Calculations on an ultrathin sheet of TiSTe (R$\bar{3}$m) (3 ML) with MS-PBEl (remark: doubtful) yield a work function of 4.54 eV. With PET-MAD-S 1.6 (machine-learned potential), we obtain for Ag$_{3}$SF$_{2}$ (Immm) (remark: without LO-TO splitting) an ω$_{max}$(Γ) of 267 cm⁻¹. Calculations on the (100) face of ordered Mg$_{0.2}$Hg$_{0.8}$Se$_{0.2}$Te$_{0.8}$ (Imm2) (9.1 Å thick film) with PBEsol yield a γ$_{surf}$ of 0.20 J m-2. With SevenNet-0 (machine-learned potential), we obtain for the (10-10) surface of Cu11Al (P-62m) (11.4 Å film) a γ$_{surf}$ of 1.51 J m-2. With HSE06, we obtain for the (100) face of HfRuPdGa (I$\bar{4}$m2) (8.4 Å thick film) (remark: doubtful: it includes the strain energy of another functional's geometry) a γ$_{surf}$ of 2.07 J m-2. Calculations on a sheet of 1T-PdSe2 (P-3m1) (4 layers) with HSEsol yield a density of states within about 0.2 eV of the Fermi energy of 0.273 states/eV per atom. Calculations on RbK₂Nb₃O₉ (P3m1) with r2SCAN (remark: doubtful) yield a reciprocal of the direction-averaged inverse hole effective mass of 1.706 mₑ. Calculations on the (110) face of OsAl (Pm$\bar{3}$m) (8.5 Å thick film) with HSEsol yield a density of states within about 0.2 eV of the Fermi energy of 0.590 states/eV per atom. With PET-OMAD-S (machine-learned potential), we obtain for Ta$_{6}$NbWC$_{4}$N$_{4}$ (Fmm2) an E$_{form}$ of -0.81 eV/atom. With HSE06, we obtain for the (10$\bar{1}$0) face of LiLaAg$_{2}$P$_{2}$ (P$\bar{3}$m1) (11.1 Å thick film) (remark: doubtful: it includes the strain energy of another functional's geometry) a γ$_{surf}$ of 1.17 J m-2. With PBEsol, we obtain for Cs$_{2}$SnBrCl$_{3}$I$_{2}$ (Fmm2) a cell volume per atom of 35.9 Å3/atom. Calculations on SrPtTeO$_{6}$ (P312) with TM yield a calculated VBM–CBM gap of 2.53 eV. Experimentally, LaPt2 (Fd-3m) has a = 7.774 Å (diffraction). Calculations on C15 LaPt$_{2}$ (Fd$\bar{3}$m) with r2SCAN yield a length of lattice vector a of 7.819 Å. Calculations on substitutional Sr on the K site in ordered Cs$_{0.5}$K$_{0.5}$O (C2/c) (1/8 substitution) with PBEsol yield a calculated width of the largest electronic gap close to E$_{F}$ of 1.377 eV and a calculated HOMO-LUMO gap of 0.000 eV. With SCAN, we obtain for Ta$_{3}$NbV (C2/m) (remark: doubtful: it includes the strain energy of another functional's geometry) an E$_{form}$ of 0.03 eV/atom. With r2SCAN+rVV10, we obtain for an ultrathin sheet of SnSbTe$_{3}$ (P2$_{1}$/m) (2 ML) a density of states within about 0.2 eV of the Fermi energy of 0.468 states/eV per atom.